Simulation summary

WC run on TiPO3, sheet finished: work function Φ = 4.61 eV
GW (G0W0 from PBE) run on NaTlF4 (#166) finished: theoretical direct gap E_g,dir = 5.975 eV
GW (G0W0 from PBEsol) run on GaAl3N4 (#215), shear strain of +3.6% between the [001] and [110] directions finished: theoretical direct gap E_g,dir = 4.629 eV [measured: Al0.75Ga0.25N (alloy, wurtzite, P63mc): band gap 5.25 eV (film, 300 K, deep-UV photoluminescence)]
DFT-r2SCAN run on Ta3SiC4 (#215) (remark: doubtful: it includes the strain energy of another functional's geometry) finished: ΔH_f = 0.00 eV atom⁻¹
PET-OMat-S (machine-learned potential) run on In2AlAs2Sb (#44), under biaxial strain of +2.4% in the (010) plane, other dimensions fixed finished: elastic strain energy = 11.85 meV/atom, avg. in-plane stress (+ = tension) = 2.521 GPa
DFT-PBEsol run on TiWAl6 (#65) finished: ΔH_f = -0.29 eV atom⁻¹
PBE+D3(BJ) run on Bi3Se4 (R-3m) finished: lattice parameter a = 4.323 angstrom, length of lattice vector c = 36.73 angstrom, ρ_calc = 7.901 g/cm³, average nearest-neighbor distance ⟨d_NN⟩ = 2.913 angstrom, shortest Bi–neighbor distance in the first coordination shell = 2.867 angstrom, d_max from Bi to its first coordination shell = 3.147 angstrom [measured: a = 4.23, c = 40.4 Å (powder XRD)]
GFN1-xTB (tight binding) run on 6H-carborundum (#186), +2.4% equibiaxial strain in (11-20) finished: electron effective mass m* = 0.60 m_0 [measured: unstrained SiC (6H, P63mc): electron mass 0.69 m_e]
DFT-PBEsol run on pyrite-type palladium diarsenide finished: average DOS within approximately ±0.4 eV of the Fermi level = 0.247 states/eV per atom
DFT-r2SCAN run on Si2GeSn (#160), under uniaxial strain of +1.6% in the [1-100] direction finished: lattice parameter a = 4.134 angstrom, length of lattice vector c = 20.04 angstrom, ρ_calc = 4.199 g/cm³, average nearest-neighbor distance ⟨d_NN⟩ = 2.459 angstrom, shortest Si–neighbor distance in the first coordination shell = 2.403 angstrom, d_max from Si to its first coordination shell = 2.601 angstrom
DFT (LDA) run on CrFeCoCd (F-43m) finished: average DOS within approximately ±0.2 eV of the Fermi level = 1.306 states/eV per atom, Fermi velocity averaged over the Fermi surface = 1.175 10⁵ m/s, spin polarisation of the electronic states near the Fermi level = 43.11 %, max. atomic spin moment m_s = 2.574 μ_B
DFT-PBE run on Zn5S4Se (#160) finished: electron effective mass m* = 0.15 m_0
DFT (LDA) run on magnesium silicon arsenide (#33) finished: electron effective mass m* = 0.38 m_0
DFT (LDA) run on Te2MoO9 (#123) finished: average DOS within approximately ±0.4 eV of the Fermi level = 0.153 states/eV per atom
DFT-r2SCAN run on Li3Mn4FeO8 (#2) finished: total magnetic moment per atom = 0.22 μB per atom
HSE03 run on ZrMoS4 (#187) finished: theoretical bandgap energy = 0.00 eV
DFT-PBEsol run on BaPbZr2O6 (#25) finished: lattice parameter a = 4.166 angstrom, b = 8.325 angstrom, length of lattice vector c = 4.202 angstrom, ρ_calc = 7.098 g/cm³, average nearest-neighbor distance ⟨d_NN⟩ = 2.180 angstrom, shortest Ba–neighbor distance in the first coordination shell = 2.864 angstrom
DFT-r2SCAN run on KScZr2O6 (#38) finished: electron effective mass m* = 1.73 m_0
DFT-PBEsol run on FeCo2Pt (#25) finished: total magnetic moment per atom = 1.56 μB per atom
DFT-PBEsol run on InGa2N2Sb (#119) finished: theoretical bandgap energy = 0.00 eV
TPSS run on Sn2CGe (#31) (remark: doubtful: it includes the strain energy of another functional's geometry) finished: ΔH_f = 0.50 eV atom⁻¹
rev-vdW-DF2 run on B2 CoAl (Pm-3m) finished: incompressibility = 186 GPa [measured: bulk modulus 162 GPa (CsCl type)]
DFT-r2SCAN run on Pb2ZrTiO6 (Pmm2), -0.5% biaxial strain in the (001) plane (remark: without LO-TO splitting) finished: maximum zone-center phonon frequency (no LO-TO splitting) = 735 cm-1
MACE-MPA-0 (machine-learned potential) run on Ag2ZrWS6 (#146) finished: lowest zone-centre optic mode frequency (negative when imaginary) = 43.81 cm-1
rev-vdW-DF2 run on W2Mo2Se3Te5 (P3m1), +1.6% biaxial strain in the (0001) plane finished: strain along the (0001) plane normal = -0.757 %
DFT-PBE run on Ta3SbN4O4 (#8) (remark: doubtful) finished: electron effective mass m* = 0.97 m_0
DFT (LDA) run on zinc germanium dinitride (#166), +1.5% equibiaxial strain in (10-10) (remark: doubtful) finished: reciprocal of the direction-averaged inverse hole effective mass = 0.616 m_0
SevenNet-l3i5 (machine-learned potential) run on PdTiN2 (#194) (remark: doubtful: it relaxed to a cell whose proportions differ from the given one's by over 8%; without LO-TO splitting) finished: maximum zone-center phonon frequency (no LO-TO splitting) = 788 cm-1
DFT-PBE run on H2CdSiO4 (#6) finished: theoretical bandgap energy = 2.25 eV
DFT-PBEsol run on Ta3WMo4N4 (#99), +0.75% equibiaxial strain in (001) finished: cell volume per atom = 12.2 Å3/atom
DFT-PBEsol run on TiTa2NbO8 (#71) finished: average DOS within approximately ±0.4 eV of the Fermi level = 0.519 states/eV per atom
DFT-PBE run on GaC (P63/mmc) finished: ρ_calc = 5.316 g/cm³, average Ga-site bond length (5 nearest neighbors) = 2.183 angstrom